SnSO4 (P-1) was studied in DFT-HSE06, where its calculated E_gap equals 4.9 eV.

Tl2AlPu3O12 (C2/m) was studied in DFT-HSE06, where its calculated E_gap equals 2.4 eV.

Within DFT-r2SCAN, Rh6LaSiAs3 (P-6m2) is found to have a calculated E_gap of 0.0 eV.

Cr2CaBaO8 (P-3m1) was studied in DFT-HSE06, where its calculated E_gap equals 4.2 eV.

Pu2CsCl5 (Immm) was studied in DFT-HSE06, where its calculated E_gap equals 1.1 eV.

Measurements on CrLaSb3 (Pbcm) find a band gap of 0 eV (metallic, no gap). CrLaSb3 (Pbcm) was studied in DFT-HSE06, where its calculated E_gap equals 0.0 eV.

TiSe (P2_1/m) was studied in DFT-HSE06, where its calculated E_gap equals 0.0 eV.

ZrIBr2 (Ama2) was studied in DFT-HSE06, where its calculated E_gap equals 0.7 eV.

TaIrPd2 (Amm2) was studied in DFT-r2SCAN, where its calculated E_gap equals 0.0 eV.

Within DFT-r2SCAN, Ga3Pt4NiSr2 (P-4m2) is found to have a calculated E_gap of 0.0 eV.

Within r²SCAN+rVV10, SrTeSe2 (Pm) is found to have a calculated E_gap of 0.6 eV.

FeSO4 (Pnma) was studied in DFT-HSE06, where its calculated E_gap equals 4.2 eV.